Calculated properties

When ThI₃Cl (P2₁/c) is calculated with r²SCAN+rVV10, the volume is 38.2 Å³ per atom.

When In₄Pd₂Y₅ (Pbam) is calculated with r2SCAN meta-GGA, the formation energy is -0.80 eV per atom.

We ran r²SCAN+rVV10 on Bi₂AcO₄I (Pmmn) and found that its volume is 20.4 Å³ per atom.

When AlTlTe₂ (I-4m2) is calculated with GGA-PBE, the density is 6.10 g/cm³, the energy above competing phases is 71 meV/atom and the cohesive energy is 2.96 eV/atom.

We ran r2SCAN meta-GGA on D03 Fe₃Si and found that its formation energy is -0.20 eV per atom. As measured, it has a formation enthalpy of -0.243 eV/atom (298 K).

When U₂ON (R-3m) is calculated with r2SCAN meta-GGA, the density is 14.37 g/cm³, the energy above competing phases is 67 meV/atom and the cohesive energy is 6.71 eV/atom.

We ran HSE06 hybrid DFT on ZnErF₅ (C2/c) (remark: 4f levels left out) and found that its calculated band gap is 7.04 eV.

When Li₂RbF₃ (Pbcn) is calculated with DD-r²SCANH with spin-orbit coupling, the calculated band gap is 13.09 eV.

When Ir₄Ca₃Ge₄ (I-43m) is calculated with r2SCAN meta-GGA, the formation energy is -0.75 eV per atom.

When Cs₂SiF₆ (P-3m1) is calculated with r2SCAN meta-GGA, the density is 4.31 g/cm³, the energy above competing phases is 15 meV/atom and the cohesive energy is 4.65 eV/atom.

When V₃Rb₂Fr₂F₁₀ (I4/mmm) is calculated with r²SCAN+U, the largest atomic moment is 2.28 μB, the magnetisation is 0.00 T and the lead of parallel spins over the best other order is -26 meV per magnetic atom.

When Co₅Cu₂Li₂O₁₀ (P-3m1) (compare: mixture) is calculated with RPBE, the volume in RPBE is 10.05 Å³ per atom, the formation energy in RPBE is -0.992 eV per atom and the largest moment on an atom in RPBE is 0.35 μB.

We ran HSE06 hybrid DFT on YBaRbF₆ (P-6) and found that its formation energy is -3.88 eV per atom.

When V₂SiO₅ (Fddd) is calculated with r²SCAN+U, the largest atomic moment is 1.48 μB, the magnetisation is 0.00 T and the lead of parallel spins over the best other order is -101 meV per magnetic atom.

When Re₂EuB₆ (Immm) is calculated with GGA-PBE, the shear modulus is 147 GPa and the Young's modulus is 368 GPa.

When Tl₃AsSe₃ (R3m) is calculated with HSE06 hybrid DFT, the calculated least direct gap is 1.02 eV and the calculated band gap with spin-orbit coupling is 0.92 eV. In experiments on it, the band gap is 1.3 eV.

We ran r2SCAN meta-GGA on GaCdY (P6₃mc) and found that its formation energy is -0.59 eV per atom.

When Y₄Ca₃Te₉ (R-3m) is calculated with r²SCAN+rVV10, the formation energy is -1.73 eV per atom.

When Lu₂BaO₄ (Fd-3m) is calculated with r2SCAN meta-GGA, the formation energy is -3.53 eV per atom.

When U₃Ga₂Cs₂O₁₃ (R-3m) is calculated with r²SCAN+U, the volume is 17.9 Å³ per atom.

When filled skutterudite Os₄LaSb₁₂ is calculated with r2SCAN meta-GGA, the formation energy is -0.26 eV per atom.

We ran HSE06 hybrid DFT on ThBa₂Se₆ (I4₁/amd) and found that its calculated band gap is 1.01 eV.

We ran r2SCAN meta-GGA on AuLaO₃ (C2/m) and found that its volume is 15.3 Å³ per atom. In experiments on AuLaO3 (Pbcm), the volume is 15.02 Å³/atom (diffraction).

We ran r²SCAN+rVV10 on ScSrLiTe₃ (Cmcm) and found that its bulk modulus is 41 GPa.

We ran PET-OMAD on TaCsO₂Cl₂ (P-62m) and found that its rise of pressure for each kelvin at fixed volume and 300 K by a learned potential is 1.01 MPa/K.

We ran r2SCAN meta-GGA on Ni₆Ca₁₃ (Im-3) and found that its density is 2.59 g/cm³, its cohesive energy is 2.89 eV/atom and its states at Fermi level is 0.485 per eV per atom.

We ran r2SCAN meta-GGA on UAsTe (P4/nmm) and found that its density is 9.29 g/cm³, its energy above competing phases is 8 meV/atom, its cohesive energy is 4.54 eV/atom and its states at Fermi level is 0.78 per eV per atom. When UAsTe (UGeTe type, I4/mmm) is measured, the density is 9.836 g/cm³ (X-ray diffraction).

When Rb2SrS4 (I-42d) is calculated with DD-r²SCANH with spin-orbit coupling, the calculated band gap is 3.65 eV.

When PbI₂ (I-42d) is calculated with r²SCAN+rVV10, the volume is 49.4 Å³ per atom. In experiments on PbI2 (R-3m), the volume is 41.84 Å³/atom (diffraction).

We ran r2SCAN meta-GGA on pyrochlore In₂Pt₂O₇ and found that its net magnetic moment is 0.00 μB per atom.

When WNiY₂O₇ (Imma) is calculated with r2SCAN meta-GGA, the calculated least direct gap is 0.64 eV.

When NaW2O6 (P4/mmm) is calculated with r²SCAN+U, the density is 7.14 g/cm³, the energy above competing phases is -3 meV/atom and the states at Fermi level is 0.12 per eV per atom.